Simulation summary

orthorhombic Cd1 Ga2 O4 [Pnma, #62]; HSE06; theoretical least direct gap: 3.28 eV; density: 7.34 g/cm³ [experiment: Cd1 Ga2 O4 (Fd-3m): band gap = 3.5 eV (powder, diffuse reflectance); Cd1 Ga2 O4 (spinel, Fd-3m): density = 6.62 g/cm³ (X-ray density)]
triclinic Cs2 O19 S6 [P-1, #2]; HSE06; theoretical least direct gap: 6.93 eV
B-Nb2O5 [C2/c]; HSE06; theoretical least direct gap: 4.27 eV; theoretical band gap with spin-orbit coupling: 4.11 eV; density: 5.24 g/cm³; energy above competing phases: 20 meV/atom [experiment: density = 5.29 g/cm³ (B, X-ray); Nb2O5 (amorphous): band gap = 3.4 eV; Nb2O5 (orthorhombic, Pbam): band gap = 3.5 eV]
triclinic Mo2 O4 Rb1 [P-1, #2]; HSE06; theoretical least direct gap: 0.75 eV